Simulation summary

| Compound | Space group | System | experiment | Method | Remark | Average volume per atom [Å³ per atom] |
|---|---|---|---|---|---|---|
| Sn3S | Pmm2 | +2% biaxial strain in the (001) plane | - | vdW-DF-cx | - | 27.5 |
| carbon disulphide | Cmce | under 1.5 GPa pressure | - | r2SCAN+D3(BJ) | - | 22.4 |
| CsMnFeO6 | P-31m | - | - | r²SCAN | not the ground state | 15.4 |
| Ru2PtAgAl6 | Amm2 | - | - | HISS | - | 14.1 |
| LaCoPtSi2 | P4/nmm | - | - | HSE03 | - | 17.2 |
| cubic perovskite BaNbO3 | Pm-3m | - | volume 13.18 Å³/atom (diffraction) | vdW-DF-C09 | - | 13.6 |
| Nb2CSe2 | R-3m | starting from the C2/m structure | - | optB88-vdW | - | 17.8 |
| Li2SrNb2O7 | I4/mmm | - | volume 11.76 Å³/atom (diffraction) | WC | - | 11.8 |
| C20H18F2N2O4 | P-1 | at 0.5 GPa | - | HSE06+D3(BJ) | doubtful: the cell isn't fully relaxed | 8.7 |
| germanium(IV) sulfide | P42/nmc | - | GeS2 (I-42d): volume 22.88 Å³/atom (diffraction) | HSE06+D3 | - | 23.0 |
| Mg2Pt2Ga3 | C2/m | - | - | PBEsol | - | 17.0 |
| CaCuAs | I41md | - | - | r²SCAN | - | 20.2 |